Task: estimate the HSE06@PBE result for a (11-20)-oriented film of Ga₂AlP₂Sb (about 8 Å thick (on the ordered crystal's own axes), with Bi for the outermost Sb).
Answer: conduction band minimum below the vacuum level 3.7 eV

Task: estimate the EAM (force field) result for the (100) surface of gamma-TiCu [P4/nmm] (4.7 Å film).
Answer: surface energy σ 1.7 J/m^2

Q: What does GGA-PBE give for Sr₂ScTaO₆ [#225]?
A: The volume is 14 Å³/atom.

Task: estimate the GLLB-SC result for GaBSbP [#24] (remark: doubtful: the gap is so narrow that the bands may be inverted).
Answer: average electron effective mass 0.29 m₀

Task: estimate the GGA-PBE result for a nanosheet of MoPBr [#160] (4 layers).
Answer: density of states N(E) averaged over approximately EF ± 0.2 eV 0.354 states/eV per atom

Q: What does GGA-PBEsol give for ScInO3 [R32] (remark: doubtful)?
A: The orientationally averaged effective hole mass (harmonic average) is 1.382 m₀.

Q: What does HSE give for the (010) surface of strontianite (SrCO3) [Pnma] (10.3 Å film)?
A: The calculated Eg^dir is 5.203 eV.

Q: What does GGA-PBE give for a neutral O vacancy (site 1 of 3) in Sn3GeO8 [Immm] (24-atom cell, from the pure elements)?
A: The E_form is 3.7 eV.

Q: What does PBE+D3(BJ) give for a nanosheet of PtS₂ (platinum disulfide) [#164] (3 layers)?
A: The ionization potential (IP) is 5.4 eV.

Q: What does LDA give for a Se dopant on a Sb site in InGa₂As₂Sb [#156] (1 in 4)?
A: The energy of substitution is -0.2 eV.

Q: What does SCAN give for Sn3Si5 [P1]?
A: The orientationally averaged effective hole mass (harmonic average) is 0.140 m₀.

Task: estimate the GGA-PBEsol result for rock-salt aluminum arsenide [#225].
Answer: volume 18 Å³/atom
Measurements on AlAs (F-43m) find a volume of 22.67 Å³/atom (diffraction).